{"formula": "Hf2O3Te", "sg": "Pcca", "xc": "r²SCAN+rVV10", "ΔE_f [eV per atom]": -3.1}
{"formula": "V3Si", "sg": "P42/n", "expt.": "V3Si (Pm-3n): formation enthalpy -163 kJ/mol (give or take 0.018, at 298.15 K, by fluorine combustion calorimetry)", "xc": "DFT (PBEsol)", "ΔE_f [eV per atom]": -0.4}
{"formula": "UTl2O4", "sg": "I4/mmm", "xc": "DFT (r2SCAN)", "ΔE_f [eV per atom]": -2.3}
{"formula": "Sc2Ca3Ge3O12 garnet", "xc": "DFT (r2SCAN)", "ΔE_f [eV per atom]": -2.9}